| Formula | Space group | System | lab value | Theory | Calculated band-gap energy [eV] |
|---|---|---|---|---|---|
| tetragonal Nb2NiO6 | P42/mnm | - | Nb2NiO6 (columbite-type orthorhombic, Pbcn): band gap 2.2 eV | GW (G₀W₀@r2SCAN) | 3.06 |
| trigonal ZnHg2SeTe2 | P3m1 | at 4 GPa | - | DFT (r2SCAN) | 0.00 |
| orthorhombic C2N2Se3 | Pnma | at 1 GPa | - | HSE06+D3(BJ) | 2.81 |
| tetragonal MgGeAs2 | I-42d | at 2 GPa | - | DFT (r2SCAN) | 1.38 |
| FeCoAl2 | P4/mmm | P4/mmm order with 33% unlike pairs | - | DFT-PBEsol | 0.00 |
| hexagonal PdMgO3 | P63/mmc | - | - | DFT (r2SCAN) | 1.57 |
| Be8CoIrAl2 | P-4m2 | +1% uniaxial strain along [100] | - | LAK | 0.45 |
| rhombohedral Hg5Mg3S8 | R3m | at 2 GPa | - | hybrid DFT (HSE06) | 1.35 |
| Pb2Zn2Se3Te | C2 | - | - | hybrid DFT (HSE06) | 1.32 |
| MgZn2HgSe4 | Fmm2 | - | - | hybrid DFT (HSE06) | 1.94 |
| BaCrF6 | R-3m | no spin | - | SOGGA | 0.00 |
| tetragonal AlNaSiO4 | I-4 | I-4 order with 33% unlike pairs | - | DFT-PBEsol | 3.51 |
| tetragonal GaIr2B2 | I4/mmm | - | - | DFT-PBEsol | 0.00 |
| monoclinic NbInO4 | P2/c | +1.5% uniaxial strain along [010], other dimensions held | - | hybrid DFT (HSE06) | 4.74 |
| tetragonal BiRb2CsO4 | I-42m | - | - | optB88-vdW | 1.55 |
| MgGeO3 | Pbca | -2.25% biaxial strain in the (001) plane | unstrained MgGeO3 (Pbca): optical gap 5.68 eV (polycrystal, 295 K, diffuse reflectance) | hybrid DFT (HSE06) | 5.15 |
| cubic PO2 | Im-3 | - | - | HSE06+D3(BJ) | 4.87 |
| trigonal Al3Sc9N2 | P-3m1 | at 16 GPa | - | hybrid DFT (HSE06) | 0.00 |
| tetragonal Hf2OCl5 | I4/mmm | +1% biaxial strain in the (001) plane | - | hybrid DFT (HSE06) | 0.00 |
| tetragonal CdSc2CSn | P4/mmm | - | - | WC | 0.00 |
| trigonal AuNi2Te6 | P-31m | - | - | DFT (LDA) | 0.00 |
| monoclinic As2OS2 | C2/m | - | - | HSE06+D3 | 2.21 |
| orthorhombic InAu2 | Pnma | - | - | optPBE-vdW | 0.00 |
| Mg2SnS4 | I-42m | +3.6% biaxial strain in the (100) plane | unstrained Mg2SnS4 (orthorhombic, Pnma): band gap 2.05 eV (approximate) | DFT (LDA) | 2.03 |
| rhombohedral Ga2Y2Sc3N7 | R3m | at 6 GPa | - | hybrid DFT (HSE06) | 1.33 |
| monoclinic SnCsH | P21/m | - | - | HSE03 | 0.86 |
| orthorhombic SnAg2Se3 | Cmc21 | -4.5% biaxial strain in the (001) plane, other dimensions held | unstrained SnAg2Se3 (phase not stated): band gap 0.81 eV (293 K, photoelectric measurements) | PBE0 | 1.47 |
| monoclinic MgSr2O2I2 | C2/m | - | - | DFT-PBEsol | 3.38 |
| monoclinic C6H16ClIN2Zn | C2/c | at 3 GPa | - | rVV10 | 4.32 |
| monoclinic BiK5O5 | C2/m | - | - | hybrid DFT (HSE06) | 2.19 |
| tetragonal TlMg5Ag4 | P4/mmm | +3% biaxial strain in the (001) plane | - | DFT-PBEsol | 0.00 |
| rhombohedral Al2In2ScN5 | R3m | R3m order with 10% unlike pairs | - | hybrid DFT (HSE06) | 1.43 |